orthorhombic Au4AgGa (Cmmm), fixed Au4CuGa cell | HSE12 (remark: doubtful: it relaxed to a cell whose proportions differ from the given one's by over 8%) | density of states within about 0.2 eV of the Fermi level 0.217 states/eV per atom
tetragonal CoPt5Si3 (I-4m2) | LDA | density of states within about 0.2 eV of the Fermi level 0.238 states/eV per atom
hexagonal Fe6AlGaB (P-6), FM | r²SCAN | density of states within about 0.2 eV of the Fermi level 0.562 states/eV per atom | spin polarisation near the Fermi level -65.30 % | largest spin moment on one atom 2.689 μB
VO2(R), under uniaxial strain of -2.25% in the [110] direction, other dimensions fixed | GGA-PBEsol | density of states within about 0.2 eV of the Fermi level 0.497 states/eV per atom | spin polarisation near the Fermi level 80.78 % | largest spin moment on one atom 0.866 μB | energy relative to the unstrained cell 8.616 meV/atom | uniaxial stress, positive in tension -13.21 GPa
tetragonal MgHf3N4 (I4/mmm), +2.25% [001] uniaxial strain | r2SCAN+rVV10 | density of states within about 0.2 eV of the Fermi level 0.188 states/eV per atom
tetragonal AuAlTi2O6 (P4/mmm), at p = 12 GPa | OFR2 (remark: doubtful: the average over energy may be far from the value at the Fermi level itself, and can even change the other way) | density of states within about 0.2 eV of the Fermi level 0.202 states/eV per atom
Zr2WTi2C5 (R3m), +2% uniaxial strain along [0001] | AM05 | density of states within about 0.2 eV of the Fermi level 0.240 states/eV per atom
tetragonal ordered IrGa0.2Al0.8 (P4/mmm), under +4.5% shear between [110] and [001] | rSCAN | density of states within about 0.2 eV of the Fermi level 0.286 states/eV per atom | energy relative to the unstrained cell 10.47 meV/atom | shear stress 5.537 GPa
Ir3Si (I4/mcm), -1% biaxial strain in the (110) plane | GGA-PBEsol (remark: doubtful: the average over energy may be far from the value at the Fermi level itself, and can even change the other way) | density of states within about 0.2 eV of the Fermi level 0.558 states/eV per atom
monoclinic InLaAu2Zn2 (C2/m) | r²SCAN | density of states within about 0.2 eV of the Fermi level 0.498 states/eV per atom | shear modulus (Hill average) 30.05 GPa | Young's modulus (Hill average) 80.70 GPa | Poisson's ratio (Hill average) 0.343 | longitudinal speed of sound in a polycrystal 3.499 km/s | transverse speed of sound in a polycrystal 1.712 km/s
rhombohedral LuYAsSb (R3m), fixed LaYAsSb cell | optB88-vdW | density of states within about 0.2 eV of the Fermi level 0.129 states/eV per atom
RuFeO3 (R3c) | GGA-PBEsol | density of states within about 0.2 eV of the Fermi level 0.583 states/eV per atom | spin polarisation near the Fermi level 3.10 % | largest spin moment on one atom 2.762 μB
TaS2 (Fmm2) | rev-vdW-DF2 | density of states within about 0.2 eV of the Fermi level 0.782 states/eV per atom | mean Fermi velocity 2.605 10⁵ m/s
monoclinic BaAu2Pb2 (P2_1/m) | r²SCAN | density of states within about 0.2 eV of the Fermi level 0.445 states/eV per atom
1T-NbTe2 | OFR2 | density of states within about 0.2 eV of the Fermi level 0.667 states/eV per atom | mean Fermi velocity 4.291 10⁵ m/s
Hf4Ga2S (C2/m) | r²SCAN | density of states within about 0.2 eV of the Fermi level 0.555 states/eV per atom
tetragonal CaCo2As2 (I4/mmm), fixed YCo2As2 cell | GGA-PBEsol | density of states within about 0.2 eV of the Fermi level 0.559 states/eV per atom | spin polarisation near the Fermi level 22.35 % | largest spin moment on one atom 0.593 μB | magnetocrystalline anisotropy (positive for an easy axis) 0.011 meV/atom | magnetocrystalline anisotropy per volume (positive for an easy axis) 0.115 MJ/m³ | orbital moment of the most magnetic element 0.034 μB; vs measured: unstrained CaCo2As2 (I4/mmm): ordered moment = 0.37 μB (for Co, 10 K, saturation magnetisation)
monoclinic Nb2BiS6 (C2/m), -1.5% biaxial strain in (001), no Poisson relaxation | r2SCAN-L | density of states within about 0.2 eV of the Fermi level 0.154 states/eV per atom
NiAs-type PtSn, under +1.2% shear between [11-20] and [1-100] | r²SCAN | density of states within about 0.2 eV of the Fermi level 0.351 states/eV per atom | mean Fermi velocity 10.14 10⁵ m/s | energy relative to the unstrained cell 0.199 meV/atom | shear stress 0.278 GPa
hexagonal TiMoAs (P-62m) | GGA-PBEsol | density of states within about 0.2 eV of the Fermi level 0.396 states/eV per atom
rhombohedral GaCoF6 (R-3), -0.75% [0001] uniaxial strain | v2-sregTM (remark: doubtful: the run may have ended in a false, metastable or unconverged electronic or spin state) | density of states within about 0.2 eV of the Fermi level 0.638 states/eV per atom
trigonal SrFe2Se6 (P-31m), at p = 1.5 GPa | GGA-PBEsol (remark: doubtful: the cells may differ in a second way, such as a distortion that only some of them made, so their differences needn't come from the stated change) | density of states within about 0.2 eV of the Fermi level 0.629 states/eV per atom | spin polarisation near the Fermi level -45.02 % | largest spin moment on one atom 0.868 μB
MgTi2C (R3m) | r²SCAN | density of states within about 0.2 eV of the Fermi level 0.637 states/eV per atom | mean Fermi velocity 3.027 10⁵ m/s | shear modulus (Hill average) 37.10 GPa | Young's modulus (Hill average) 99.30 GPa | elastic constant C11 234.7 GPa | elastic constant C12 79.51 GPa
tetragonal MgLaIrGe2 (I-4m2), +3.6% [001] uniaxial strain | HSEsol | density of states within about 0.2 eV of the Fermi level 0.315 states/eV per atom | energy relative to the unstrained cell 12.04 meV/atom | uniaxial stress, positive in tension 5.446 GPa